First-principles data

crystal & space group & case & experiment & functional & remark & result \\
\hline
BaHg$_2$Si$_2$Se$_7$ & Pc, No. 7 & - & - & HSE06@PBE & - & theoretical smallest direct gap 1.891 eV \\
Mn$_5$Co$_3$ intermetallic & I4/mmm, No. 139 & - & - & PBEsol & - & formation enthalpy 0.00 eV per atom \\
ZrSn$_2$GeSi$_2$N$_8$ & Pm, No. 6 & - & - & PBE & - & theoretical smallest direct gap 1.360 eV \\
tungsten iron cobalt boride (W$_6$Fe$_2$Co$_4$B) & Fd$\bar{3}$m, No. 227 & - & - & PBE & - & cell parameter a 10.92 Å \\
CuIr & P-6m2 & - & - & PBEsol & - & V/N 13.0 Å³/atom \\
scandium zinc indium carbide (Sc$_6$ZnInC$_2$) & P4/mmm, No. 123 & - & - & MACE-MPA-0 (machine-learned potential) & - & formation enthalpy -0.59 eV per atom \\
PbRu3O8 & Cmmm & - & - & GFN1-xTB (tight binding) & - & V/N 11.6 Å³/atom \\
sphalerite ZnSe & - & - & Debye temperature 278 K (sphalerite, 0 K) & SevenNet-0+D3(BJ) (machine-learned potential) & - & Debye characteristic temperature from elastic data 243.8 K \\
lithium magnesium manganese oxide (Li$_2$MgMn$_3$O$_8$) & R$\bar{3}$m, No. 166 & -2.4% (0001) biaxial strain & unstrained Li2MgMn3O8 (cation-ordered cubic spinel, P4332): ordered moment 3 μB (powder, for Mn, 1.8 K, SQUID magnetisation isotherm up to 7 T) & PBE & - & largest local magnetic moment (spin contribution) 2.759 Bohr magnetons; E(ε) − E(0) 12.02 meV atom⁻¹; average in-plane normal stress (+ tensile, − compressive) -7.814 GPa \\
manganese iron boride (MnFe$_3$B$_4$) & Pm, No. 6 & -1% (001) biaxial strain & - & PBEsol & - & magnetic moment 0.68 μB/atom \\
PbHfSb2S2 & P4mm & - & - & PBEsol & doubtful & density of states within about 0.2 eV of the Fermi energy 0.027 states/eV per atom \\
copper zinc oxide (CuZnO$_2$) & P3m1, No. 156 & at a pressure of 10 GPa & - & PBEsol & - & cell parameter a 3.102 Å; c-axis lattice parameter 15.54 Å; density 6.192 g/cm3; ⟨d$_{NN}$⟩ 1.908 Å; average distance from the Cu site to its 4 nearest neighbors 1.907 Å \\